Calculated properties

| Compound | Space group | Case | Functional | Remark | Result | observed |
|---|---|---|---|---|---|---|
| RuPt | P-6m2 | (11-20)-oriented surface, 6.8 Å film | r2SCAN+rVV10 | - | work function 5.09 eV | - |
| Al6SbP2As3 | P31m | (10-10)-oriented surface, 6.0 Å film | PBE | - | conduction band minimum below the vacuum level 4.43 eV | - |
| rutile GeO2 | P42/mnm | - | MACE-MPA-0 (machine-learned potential) | - | cell volume per atom 9.7 Å³/atom | volume 9.26 Å³/atom (diffraction) |
| PtNi3Al4 | P4/mmm | (110)-oriented surface, 10.2 Å film | r2SCAN+rVV10 | - | density of electronic states g(E) within roughly 0.2 eV on either side of the Fermi level 0.413 states/eV per atom | - |
| Cd3S2Se | Imm2 | (010) surface, 12.6 Å film | HSE06 | - | theoretical energy gap 2.23 eV | - |
| 1T-HfSe2 | P-3m1 | isolated sheet, 2 layers | LDA | - | E_vac − E_VBM 5.67 eV | - |
| ordered Sn0.25Ge0.375Si0.375 | P3m1 | arsenic replacing germanium (site 3 of 3), 1 in 12 | PBEsol | - | unit cell dimension a 4.108 angstrom; unit-cell parameter c 13.43 angstrom; ⟨d_NN⟩ (dopant site, 4-fold coordination) 2.592 angstrom; per-atom volume change ΔV/V_0 0.257 % | - |
| ZrO2 | P4_2/nmc | phosphorus replacing oxygen, 6.25% P | HSE06@PBE | - | theoretical maximum bandgap in the neighbourhood of the Fermi energy 1.927 eV; theoretical energy separation between the highest filled and lowest empty states 1.289 eV; cell spin magnetic moment 1 μB; maximum atom-resolved spin moment 0.223 μB | undoped ZrO2 (tetragonal, P42/nmc): band gap 5.8 eV |
| NbReSi4 | C2/m | - | PBE | - | cell volume per atom 13.9 Å³/atom | - |
| NbSeTe | P-6m2 | neutral selenium-on-tellurium antisite defect, 24-atom cell, from the pure elements | PBE+D3(BJ) | - | formation enthalpy -0.68 eV | - |
| Co2GeSi | P21 | (001) surface, 13.5 Å film | LDA | doubtful: it includes the strain energy of another functional's geometry | specific surface energy 2.36 J/m² | - |
| orthorhombic Ag2SO4 | - | (001)-oriented surface, 9.2 Å film | MACE-MPA-0 (machine-learned potential) | - | specific surface energy 0.28 J/m² | - |
| 1T-VS2 | - | isolated sheet, 4 layers | r2SCAN | - | theoretical energy gap 0.00 eV | - |
| SnPb2Si3Ge6 | Cm | - | PBEsol | - | formation enthalpy 0.16 eV/atom | - |
| MoAlGe | P3_212 | antimony replacing germanium, 1 in 9 | revTPSS | doubtful: it includes the strain energy of another functional's geometry | ΔE_sub 0.61 eV | - |
| BeZn3O4 | Cm | - | PBE | - | bulk modulus B 137 GPa | - |
| Sn2PtS3Se3 | Cm | isolated sheet, 2 layers | r2SCAN+rVV10 | - | m_h* (harmonic average over directions) 0.409 m0 | - |
| Ge3C | P3m1 | - | PBEsol | without LO-TO splitting | highest Γ-point phonon frequency 634 cm^-1 | - |
| beta-SnTe | - | neutral fluorine at an interstitial site, 32-atom cell | r2SCAN | - | theoretical energy separation between the highest filled and lowest empty states 0.000 eV | - |
| In2Ga2SSe3 | P3m1 | arsenic replacing selenium (site 3 of 3), 16.7% As | PBE+D3(BJ) | - | unit cell dimension a 3.883 angstrom; unit-cell parameter c 15.94 angstrom; ⟨d_NN⟩ (dopant site, 3-fold coordination) 2.396 angstrom; per-atom volume change ΔV/V_0 -0.281 % | - |
| NbVO5 | Cm | - | PBEsol | - | cell volume per atom 13.0 Å³/atom | - |
| Ga4PbSi | R3m | cadmium replacing lead, 1 in 4 | AM05 | - | density of electronic states g(E) within roughly 0.4 eV on either side of the Fermi level 0.396 states/eV per atom | - |
| ordered WGe0.5Si1.5 | Cmmm | molybdenum replacing tungsten (next to 10 Si), 1 in 8 | PBE | - | density of electronic states g(E) within roughly 0.4 eV on either side of the Fermi level 0.167 states/eV per atom | - |
| TaReS2Te2 | Imm2 | (110) surface, 5.1 Å film | r2SCAN | - | E_vac − E_VBM 4.88 eV | - |
| CoNiSi4 | R-3m | neutral silicon-on-nickel antisite defect, 24-atom cell, from the pure elements | PET-OMat-S (machine-learned potential) | - | formation enthalpy 3.21 eV | - |
| CoPdGe | P4/nmm | (100)-oriented surface, 7.1 Å film | PBEsol | - | density of electronic states g(E) within roughly 0.2 eV on either side of the Fermi level 1.057 states/eV per atom; spin polarization near the Fermi level -59.92 %; maximum atom-resolved spin moment 1.025 μB | - |
| Si6CGe5 | Pmm2 | B substituting for Si (site 2 of 4), 1 in 12 | rSCAN | doubtful | cell spin magnetic moment 0.226 μB; maximum atom-resolved spin moment 0.204 μB | - |
| ordered Sc0.5Al0.5N | P4/mmm | neutral vacant aluminum site, 64-atom cell, from the pure elements | PET-OMat-S (machine-learned potential) | - | formation enthalpy 5.22 eV | - |
| alpha-Ga2O3 | R-3c | cadmium replacing gallium, 12.5% Cd | revPBE+D3(BJ) | - | cell spin magnetic moment 1 μB; maximum atom-resolved spin moment 0.161 μB | - |
| monoclinic InGaO3 | - | - | r2SCAN | doubtful: it includes the strain energy of another functional's geometry | formation enthalpy -1.96 eV/atom | - |
| B20 RuGe | - | (001)-oriented surface, 4.9 Å film | HSE06 | - | theoretical energy gap 0.00 eV | bulk RuGe (B20 cubic, P213): band gap 0.15 eV (ceramic, electrical resistivity) |
| SnSi2HfO8 | Pmmm | - | PBE | doubtful: it includes the strain energy of another functional's geometry | formation enthalpy -2.45 eV/atom | - |